Computed values

Ga on Ge's site in Ag2BeGeS4 (Pc) was studied in the study of a defect (r2SCAN, against HSE06's band edges), where its energy of formation of the defect with the Fermi energy at the gap centre, in the growth limit that favours it equals 0.13 eV.
Within r2SCANh, O48PoTe15 (R-3, #148) is found to have a net magnetization of 0.0 Bohr magnetons per atom.
La2OSn (P3_121, #152) was studied in HSE06, where its calculated bandgap energy equals 0.2 eV.
Within r2SCAN0, Ca7F48PbTe8 (R3m, #160) is found to have a mass density of 3.30 g/cm³.
TaIr4Ge (I4/mmm) was studied in r2SCAN, where its formation energy from the elements equals -0.5 eV/atom.
Within r2SCAN, CuSc4Nb5O20 (P2/c) is found to have a net magnetization of 0.0 Bohr magnetons per atom.
Within r2SCAN, Ga3Th(10-11) (P6_3/mmc, #194) is found to have a specific surface energy of 1.1 J m⁻².
Cu2PtI5 (I4/m) was studied in r2SCAN, where its atomic volume equals 29 Å3/atom.
Hf2N5RbZr2 (R-3m, #166) was studied in r2SCAN, where its modulus of rigidity equals 100 GPa and its elastic modulus equals 253 GPa.
Pt3GaSi5 (Imm2) was studied in r2SCAN, where its formation energy from the elements equals -0.5 eV/atom.
Al2S3(2 0 1) (Cc, #9) was studied in r2SCAN, where its specific surface energy equals 0.5 J m⁻².
Nd2O12Pa3Sm (P-3m1, #164) was studied in r2SCAN, where its atomic volume equals 14 Å3/atom.
Within r2SCAN, NbOs2Ta2(1 1 2) (I4/mmm, #139) (remark: perhaps lowered by a distortion) is found to have a specific surface energy of 2.6 J m⁻².
Within r2SCAN, As2MgNi2 (I4/mmm, #139) is found to have a mass density of 6.30 g/cm³, an energy relative to the most stable decomposition products of 159 meV atom⁻¹, a cohesive energy Ec of 3.65 eV/atom and a total density of states (TDOS) at EF of 0.43 per eV per atom.
Experimentally, CSi (phase not stated) has a band gap of 2.3 eV (298 K, one of two polymorphs). Within GW (G0W0@r2SCAN), CSi (Cmc2_1, #36) is found to have a calculated bandgap energy of 3.5 eV.
Within r2SCAN, IrO4Ta (I4_1md, #109) is found to have a calculated Eg (direct) of 1.40 eV.
C4Cr4Pa (I4/m, #87) was studied in r2SCAN, where its atomic volume equals 11 Å3/atom.
When AlF3 (R-3c) is measured, the volume is 10.90 Å³/atom (diffraction). alpha-AlF3 was studied in r2SCAN, where its atomic volume equals 11 Å3/atom.
La4N4OY(0 0 1) (C2/m, #12) was studied in r2SCAN+rVV10, where its specific surface energy equals 1.1 J m⁻².
Within r2SCAN+rVV10, Cs2H2SSe (P4/m, #83) is found to have an atomic volume of 26 Å3/atom.
Within r2SCAN+rVV10, with faces that a learned potential relaxed and DFT didn't, BaCu2O4 (P4/mnc, #128) is found to have an E_form of a 5 nm particle from MLFF-relaxed slabs not re-relaxed in DFT of -1.316 eV/atom.
Bi6Te16Zr9 (P-1, #2) was studied in r2SCAN+rVV10, where its weighted surface energy γ̄ (Wulff shape) equals 0.33 J m⁻², its area fraction of the dominant facet family in the Wulff shape equals 54 %, its flatness of the Wulff polyhedron equals 2.79, its elongation ratio of the Wulff shape equals 1.01, its particle sphericity from the Wulff construction equals 0.74 and its 5 nm particle formation energy equals -0.725 eV/atom.
ScSbSe3 (C2/c) was studied in r2SCAN+rVV10, where its modulus of rigidity equals 19 GPa and its elastic modulus equals 47 GPa.
InNaS4Se2Sn2 (C2/m, #12) was studied in r2SCAN+rVV10, where its formation energy from the elements equals -0.7 eV/atom.